Calculated properties

AM05 run on zinc-blende BeTe finished: volume per atom = 22.2 A^3/atom
r2SCAN+D3 run on YBCO-124 (Ba2YCu4O8) finished: volume per atom = 13.3 A^3/atom [experimental value: volume 13.47 Å³/atom (diffraction)]
HSEsol run on Heusler Pd2HfIn finished: volume per atom = 17.1 A^3/atom
PET-OMATPES (a learned potential that was trained on r2SCAN), at its own relaxed structure and not DFT's run on B2 HfRu in Pm-3m finished: volume per atom = 16.8 A^3/atom [experimental value: volume 16.90 Å³/atom (diffraction)]
PBEsol run on tremolite (Ca2Mg5Si8O22(OH)2) finished: volume per atom = 11.1 A^3/atom [experimental value: volume 11.04 Å³/atom (diffraction)]
r2SCAN run on KInSe2 in C2/c finished: volume per atom = 32.2 A^3/atom [experimental value: volume 31.17 Å³/atom (diffraction)]
rev-vdW-DF2 run on CaZn2P2 in P-3m1 finished: volume per atom = 18.9 A^3/atom [experimental value: volume 19.31 Å³/atom (diffraction)]
PET-OMat (a learned potential that was trained on PBE), at its own relaxed structure and not DFT's run on AuCd-type MoPt finished: volume per atom = 15.4 A^3/atom